At the DFT (PBEsol) level, Ge$_7$Ni$_8$Si (space group Pm, #6) (+0.8% (001) biaxial strain) shows a lattice constant a of 5.361 Å, a lattice constant b of 3.443 Å, a lattice constant c of 11.32 Å, a density of 7.993 g/cm³, a mean distance to the nearest neighbour of 2.323 Å and a shortest distance from Ni to its first shell of neighbours of 2.271 Å. At the DFT (PBEsol) level, Ga$_2$InN$_4$Sc (space group Pm, #6) shows a lattice constant a of 5.339 Å, a lattice constant b of 3.336 Å, a lattice constant c of 5.842 Å, a density of 5.670 g/cm³, a mean distance to the nearest neighbour of 1.989 Å and a β of the conventional cell of 90.23 °. At the DFT (PBE) level, CrB-type GaNd (+2% (010) biaxial strain) shows a lattice constant a of 4.633 Å, a lattice constant b of 11.11 Å, a lattice constant c of 4.273 Å, a density of 6.462 g/cm³, a mean distance to the nearest neighbour of 2.943 Å and a shortest distance from Ga to its first shell of neighbours of 2.654 Å. When GaNd (Cmcm) is measured, a = 4.435, b = 11.23, c = 4.182 Å (diffraction, on the paper's own axes). At the DFT (PBE) level, Fe2Al3Si (space group Fd-3m) shows a lattice constant a of 10.75 Å. When Fe2Al3Si (Fd-3m) is measured, a = 10.806 Å (single crystal, single-crystal X-ray diffraction). According to DFT (PBEsol), copper cobalt tin selenide (Cu$_2$CoSnSe$_4$) (space group Fmm2, #42) (+1.5% [001] uniaxial strain) has a lattice constant a of 7.874 Å, a lattice constant b of 7.923 Å, a lattice constant c of 11.22 Å, a density of 5.888 g/cm³, a mean distance to the nearest neighbour of 2.373 Å and a shortest distance from Sn to its first shell of neighbours of 2.633 Å. In experiments on unstrained Cu2CoSnSe4 (tetragonal, I-42m), the density is 5.6699 g/cm³ (X-ray density). According to PBE+D3(BJ), PtTe$_4$V (space group C2/m, #12) (-1.5% [001] uniaxial strain) has a lattice constant a of 13.13 Å, a lattice constant b of 3.833 Å, a lattice constant c of 6.762 Å, a density of 8.554 g/cm³, a mean distance to the nearest neighbour of 2.691 Å and a shortest distance from Te to its first shell of neighbours of 2.685 Å. According to DFT (PBE), Ge2BiSb3Te8 (space group Cm) has a lattice constant a of 26.89 Å, a lattice constant b of 4.315 Å, a lattice constant c of 7.511 Å, a density of 6.661 g/cm³, a mean distance to the nearest neighbour of 2.983 Å and a β of the conventional cell of 95.35 °. According to r2SCAN meta-GGA, As$_2$MgSn (space group P3m1, #156) has a lattice constant a of 4.279 Å, a lattice constant c of 6.994 Å, a density of 4.384 g/cm³ and a mean distance to the nearest neighbour of 2.582 Å. According to PBE+D3(BJ), AlB2N3 (space group P-6m2) (at 6 GPa) has a lattice constant a of 2.665 Å, a lattice constant c of 17.89 Å, a density of 2.736 g/cm³, a mean distance to the nearest neighbour of 1.586 Å, a shortest distance from N to its first shell of neighbours of 1.538 Å and a longest distance from N to its first shell of neighbours of 1.680 Å. At the DFT (PBEsol) level, HfZrVO6 (space group P3m1) shows a lattice constant a of 3.507 Å, a lattice constant c of 8.468 Å, a density of 7.671 g/cm³ and a mean distance to the nearest neighbour of 2.091 Å. According to PBE+D3(BJ), BiSbTe$_3$ (space group R3m, #160) (-0.75% (0001) biaxial strain) has a lattice constant a of 4.298 Å, a lattice constant c of 30.31 Å, a density of 7.331 g/cm³, a mean distance to the nearest neighbour of 3.056 Å, a shortest distance from Bi to its first shell of neighbours of 3.057 Å and a longest distance from Bi to its first shell of neighbours of 3.228 Å. At the DFT (PBEsol) level, FeSeTe (space group Pmn2$_1$, #31) (+1.5% [010] uniaxial strain) shows a lattice constant a of 3.683 Å, a lattice constant b of 5.018 Å, a lattice constant c of 5.927 Å, a density of 7.955 g/cm³, a mean distance to the nearest neighbour of 2.415 Å and a shortest distance from Fe to its first shell of neighbours of 2.383 Å. According to DFT (PBE), CdPbSeTe (space group R3m, #160) (-0.5% (0001) biaxial strain) has a lattice constant a of 4.331 Å, a lattice constant c of 21.36 Å, a density of 7.553 g/cm³, a mean distance to the nearest neighbour of 2.994 Å, a shortest distance from Se to its first shell of neighbours of 2.906 Å and a longest distance from Se to its first shell of neighbours of 3.115 Å. At the DFT (PBEsol) level, Cu$_2$TiZr (space group Amm2, #38) (-1.6% (100) biaxial strain) shows a lattice constant a of 4.102 Å, a lattice constant b of 2.974 Å, a lattice constant c of 10.05 Å, a density of 7.214 g/cm³, a mean distance to the nearest neighbour of 2.582 Å and a shortest distance from Zr to its first shell of neighbours of 2.683 Å. According to DFT (PBE), AuMg$_2$Ni (space group P4/mmm, #123) (-0.5% (110) biaxial strain) has a lattice constant a of 4.429 Å, a lattice constant c of 3.299 Å, a density of 7.807 g/cm³, a mean distance to the nearest neighbour of 2.761 Å, a shortest distance from Mg to its first shell of neighbours of 2.761 Å and a longest distance from Mg to its first shell of neighbours of 3.299 Å. At the DFT (PBEsol) level, GeNbSiV (space group Pmm2, #25) (10 GPa) shows a lattice constant a of 3.078 Å, a lattice constant b of 7.904 Å, a lattice constant c of 4.634 Å, a density of 7.205 g/cm³ and a mean distance to the nearest neighbour of 2.544 Å.